{"compound": "NaMo2O4", "space_group": "P2/m", "system": "element: Li", "method": "r²SCAN+U", "largest strain on filling it with Li [%]": 7.1, "mean voltage of filling it with Li [V]": 2.62, "capacity on filling it with Li [mAh/g]": 94}
{"compound": "C15 LuNi2", "method": "PBE", "net magnetic moment [μB per atom]": 0.00}
{"compound": "SmOCl", "space_group": "R-3m", "method": "r²SCAN+rVV10", "volume [Å³ per atom]": 20.4, "experiment": "SmOCl (P4/nmm): volume = 17.76 Å³/atom (diffraction)"}
{"compound": "La9Ni2Te8", "space_group": "P-3m1", "system": "no spin", "method": "r2SCAN", "density [g/cm³]": 6.54, "cohesive energy [eV/atom]": 4.86, "states at Fermi level [per eV per atom]": 0.67}
{"compound": "Ti4Ru", "space_group": "I4/m", "method": "r2SCAN", "net magnetic moment [μB per atom]": 0.00}
{"compound": "Cs2AgTcCl6", "space_group": "Fm-3m", "method": "r²SCAN+rVV10", "formation energy [eV per atom]": -1.53}
{"compound": "CsNbF6", "space_group": "Fm-3m", "method": "HSE06", "theoretical band gap [eV]": 7.79}
{"compound": "MnFeO3(OH)", "space_group": "P21", "method": "r²SCAN+U", "density [g/cm³]": 4.80}
{"compound": "RbNiAuF6", "space_group": "I-4", "method": "r²SCAN+U", "net magnetic moment [μB per atom]": 0.00}
{"compound": "Li3AlS3", "space_group": "C2", "method": "r²SCAN+rVV10", "theoretical band gap [eV]": 4.24}
{"compound": "Li2CaGe", "space_group": "Fm-3m", "method": "r2SCAN", "density [g/cm³]": 2.94, "energy above competing phases [meV/atom]": 29, "cohesive energy [eV/atom]": 2.77}
{"compound": "SrVOF5", "space_group": "P1", "method": "r²SCAN+rVV10", "net magnetic moment [μB per atom]": 0.00}